Computed values

- AgAl5 (space group C2/m): PBE lowest zone-center optical phonon frequency (negative if imaginary) 76.38 cm⁻¹
- ordered Ta0.5Nb0.5C (space group R-3m, No. 166), under uniaxial strain of +1% in the [11-20] direction: PBEsol average transverse strain -0.240 %
- CrMoN2 (space group P-3m1), at 8 GPa: LDA (remark: doubtful) density of electronic states g(E) within roughly 0.2 eV on either side of the Fermi level 0.658 states/eV per atom, mean Fermi velocity ⟨v_F⟩ 4.494 10⁵ m/s
- Sn3TiS3Se5 (space group Pm, No. 6): PET-OMat-S+D3(BJ) (machine-learned potential) heat of formation -0.6 eV per atom
- CoMnC2O6 (space group R-3, No. 148): PBEsol G_H 48.41 GPa, isotropic Young's modulus in the Voigt–Reuss–Hill (VRH) scheme 127.4 GPa, elastic tensor component C11 222.2 GPa, elastic tensor component C12 107.0 GPa, elastic tensor component C13 73.59 GPa, elastic tensor component C33 134.6 GPa
- GeBi2Te4 (space group I-4m2, No. 119): PBE heat of formation -0.1 eV per atom [measured: GeBi2Te4 (R-3m): formation enthalpy -114 kJ/mol, or -0.169 eV/atom]
- magnesium germanide (Mg2Ge) (space group Fm-3m, No. 225), in the Mg2Sn lattice: r2SCAN G_H 30.89 GPa, isotropic Young's modulus in the Voigt–Reuss–Hill (VRH) scheme 65.32 GPa, elastic tensor component C11 77.15 GPa, elastic tensor component C12 -1.68 GPa, elastic tensor component C44 26.22 GPa [measured: unstrained Mg2Ge (Fm-3m): shear modulus 46.8 GPa (Voigt average from measured stiffnesses), C11 117.9 GPa (sound velocities), C12 23 GPa, C44 46.5 GPa (sound velocities)]
- zirconium oxide (ZrO2) (space group Pca2_1, No. 29): HSE06 calculated E_g 5.6 eV [measured: ZrO2 (phase not stated): band gap 5.6 eV]
- orthorhombic PtSi (space group Pnma): PBEsol unit-cell edge length a 5.585 angstrom, b lattice parameter 3.607 angstrom, unit cell dimension c 5.913 angstrom, ρ_calc 12.44 g/cm³, avg. NN distance r_NN 2.421 angstrom, distance from platinum to the closest atom in its first coordination shell 2.421 angstrom [measured: a = 5.61, b = 3.6, c = 5.95 Å (powder, X-ray diffraction, on the paper's own axes), density 12.4 g/cm³ (300 K)]
- Al4CuRh (space group I422, No. 97), under uniaxial strain of +1% in the [001] direction: PBEsol uniaxial tensile stress (negative in compression) 1.657 GPa
- MoCrO6, two-dimensional crystal, biaxially strained in plane by +0.5%: LDA (remark: doubtful) E_vac − E_CBM 7.7 eV
- Mo2Ta (space group I4/mmm, No. 139): PBEsol ρ_calc 12.89 g/cm³, avg. NN distance r_NN 2.729 angstrom, unit-cell edge length a 3.170 angstrom, unit cell dimension c 9.558 angstrom, mean Ta-site bond distance (CN = 8) 2.771 angstrom